DFT results

compound, space group, functional, formation energy [eV per atom], experiment
Na2MgGeTe4, I-4, r2SCAN meta-GGA, -0.71, -
TiV2O4, C2/m, r2SCAN+U, -2.62, -
MnFeAl, P4/nmm, r2SCAN meta-GGA, -0.19, -
LiCaPO4, Cmcm, r2SCAN meta-GGA, -2.88, -
RbMgI3, P63/mmc, r2SCAN+rVV10, -1.41, -
Ca2MnF6, P42/mnm, r2SCAN+U, -3.76, -
NiTeO3, Pnma, r2SCAN+U+rVV10, -1.19, -
β1-Cu3Al, Fm-3m, r2SCAN meta-GGA, -0.18, Cu3Al (phase not stated): formation enthalpy = -16.8 kcal/mol (298 K)
CeSb, Fm-3m, r2SCAN meta-GGA, -1.41, formation enthalpy = -252 kJ/mol (calorimetry)
CeNiSb, F-43m, r2SCAN meta-GGA, -0.92, -
Y2Si3O3N4, P-421m, r2SCAN meta-GGA, -2.34, -
K4BeAs2, R-3m, r2SCAN+rVV10, -0.55, -
RhB, P-6m2, r2SCAN meta-GGA, -0.28, -
AgHg2GaSe4, I-42m, r2SCAN+rVV10, -0.37, -
PbSnSe2, R-3m, r2SCAN meta-GGA, -0.54, -
KAu4Sn6, Fddd, r2SCAN meta-GGA, -0.21, -
MnNi3Ga, C2/c, r2SCAN meta-GGA, -0.28, -
V4C3, Cmmm, r2SCAN meta-GGA, -0.58, -
POBr2F, Pnma, HSE06+D3, -1.38, -
Dy5BS4, I4/m, r2SCAN meta-GGA, -1.99, -
Mn6FeZnN2, P4/mmm, r2SCAN meta-GGA, -0.31, -
Mg2Zn3Sn6, Cmcm, r2SCAN meta-GGA, 0.09, -
TiV7, R-3m, r2SCAN meta-GGA, 0.02, -
CaAl2Sb2O7, R32, r2SCAN meta-GGA, -2.51, -